Simulation summary

NbMnPd6 in P4/mmm, #123, P = 10 GPa; PBEsol; lattice parameter a: 3.833 Å; c-axis length: 7.648 Å; calculated density: 11.62 g/cm^3; mean nearest-neighbor separation: 2.703 Å; mean distance between the niobium site and the 12 closest atoms: 2.704 Å
CoPtPdNi5 in P4/mmm; PBEsol; lattice parameter a: 3.668 Å; c-axis length: 6.907 Å; calculated density: 11.69 g/cm^3; mean nearest-neighbor separation: 2.470 Å; minimum distance from Ni to its nearest neighbors: 2.428 Å; maximum distance from Ni to its first-shell neighbors: 2.613 Å
Sc5GeSeS4 in C2/m, #12; r²SCAN; lattice parameter a: 11.91 Å; b-axis length: 5.260 Å; c-axis length: 7.518 Å; calculated density: 3.754 g/cm^3; mean nearest-neighbor separation: 2.619 Å; interaxial angle β in the conventional cell: 108.5 °
FePSe in P2_1/c, #14, uniaxial strain ∥ [001]: +0.75%; HSE06; lattice parameter a: 5.654 Å; b-axis length: 5.675 Å; c-axis length: 5.765 Å; calculated density: 6.465 g/cm^3; mean nearest-neighbor separation: 2.283 Å; minimum distance from P to its nearest neighbors: 2.288 Å [experiment: unstrained FePSe (arsenopyrite type, P21/c): density = 6.2 g/cm³ (298 K, X-ray density)]
Ni2In in Cmcm, #63, uniaxial strain ∥ [100]: -1.5%; r²SCAN; lattice parameter a: 3.515 Å; b-axis length: 11.67 Å; c-axis length: 3.950 Å; calculated density: 9.515 g/cm^3; mean nearest-neighbor separation: 2.542 Å; minimum distance from Ni to its nearest neighbors: 2.537 Å
VS in Pnma, #62, (010)-plane biaxial strain: -0.8%; r²SCAN; lattice parameter a: 5.804 Å; b-axis length: 3.230 Å; c-axis length: 5.714 Å; calculated density: 5.147 g/cm^3; mean nearest-neighbor separation: 2.315 Å; minimum distance from S to its nearest neighbors: 2.315 Å [experiment: VS (Pnma): a = 5.854, b = 3.31, c = 5.825 Å (diffraction, on the paper's own axes); unstrained VS (hexagonal, P63/mmc): density = 4.89 g/cm³ (theoretical density)]
Cd3Zn3Se5Te in P3m1, #156, (0001)-plane biaxial strain: +1.6%; HSE06; lattice parameter a: 4.301 Å; c-axis length: 20.66 Å; calculated density: 5.298 g/cm^3; mean nearest-neighbor separation: 2.555 Å; minimum distance from Se to its nearest neighbors: 2.468 Å; maximum distance from Se to its first-shell neighbors: 2.663 Å
SnTa3Se6Te2 in P3m1, at 4.5 GPa; r²SCAN+rVV10; lattice parameter a: 3.529 Å; c-axis length: 24.81 Å; calculated density: 8.628 g/cm^3; mean nearest-neighbor separation: 2.647 Å; mean distance between the tantalum site and the 6 closest atoms: 2.621 Å